Simulation summary

Crystal & Symmetry & System & Functional & Remark & Volume [Å³/atom] & lab value \\
\hline
In2SeS & R3m & at 6 GPa & PBE+D3(BJ) & - & 24.1 & - \\
cubic EuPd2 & No. 227 & - & DFT (PBEsol) & - & 18.8 & - \\
monoclinic HfO8TiV2 & No. 3 & - & CHGNet 0.3.0 (machine-learned potential) & - & 12.3 & - \\
Ta & Im-3m & +2% biaxial strain in the (001) plane & DFT (PBE) & - & 18.6 & unstrained Ta (Im-3m): volume = 18.06 Å³/atom (diffraction) \\
rock-salt CaTe & - & - & DFT (PBE) & - & 32.8 & volume = 31.93 Å³/atom (diffraction) \\
monoclinic GeS6SiSn & No. 3 & - & SevenNet-0 (machine-learned potential) & - & 31.6 & - \\
tetragonal O6Pb2RuSn & No. 87 & - & DFT (PBEsol) & - & 12.8 & - \\
tetragonal Si3TiV4 & No. 140 & - & DFT (PBE) & - & 13.4 & - \\
trigonal Te & No. 152 & - & r2SCAN meta-GGA & doubtful: it relaxed to a cell whose proportions differ from the given one's by over 8% & 36.1 & volume = 33.99 Å³/atom (diffraction) \\
tetragonal MgSe2Sr & No. 123 & - & AM05 & - & 26.0 & - \\
tetragonal Co2HfSi2 & No. 139 & 12 GPa & DFT (PBEsol) & - & 12.3 & - \\
WZ InP & - & - & DFT (PBEsol) & - & 25.4 & InP (F-43m): volume = 25.41 Å³/atom (diffraction) \\
monoclinic InN6Sc5 & No. 10 & -2% [010] uniaxial strain & DFT (PBE) & - & 11.6 & - \\
tetragonal Ba3O7Zr2 & No. 139 & - & DFT (PBEsol) & - & 15.8 & - \\
orthorhombic Cd2MgO4Zn & No. 38 & (001) in-plane biaxial strain of -2.4% & MACE-MPA-0 (machine-learned potential) & - & 14.3 & - \\
orthorhombic GaLaO3 & No. 74 & (010) in-plane biaxial strain of -1.6% & DFT (PBEsol) & - & 11.5 & unstrained GaLaO3 (Pnma): volume = 11.74 Å³/atom (diffraction) \\
ZrTi3V2N6 & Pmm2 & -0.8% biaxial strain in the (001) plane & GFN1-xTB (tight binding) & - & 8.6 & - \\
hexagonal As2Cd4Se & No. 187 & - & r2SCAN meta-GGA & - & 29.6 & - \\
TaNbC & P3m1 & -3% uniaxial strain along [0001] & DFT (PBE) & - & 13.8 & - \\
orthorhombic SiV & No. 62 & - & r2SCAN meta-GGA & - & 13.0 & - \\
trigonal HgPb2S3 & No. 164 & - & PET-MAD-S 1.6 (machine-learned potential) & - & 24.8 & - \\
orthorhombic CoFe3MnNi3 & No. 25 & 3 GPa & r2SCAN meta-GGA & - & 11.4 & - \\
rhombohedral KO3Ta & No. 160 & - & DFT (PBE) & - & 13.1 & KO3Ta (Pm-3m): volume = 12.69 Å³/atom (298 K, diffraction) \\
Ta2WGeSi4 & Pmm2 & - & DFT (PBE) & - & 15.7 & - \\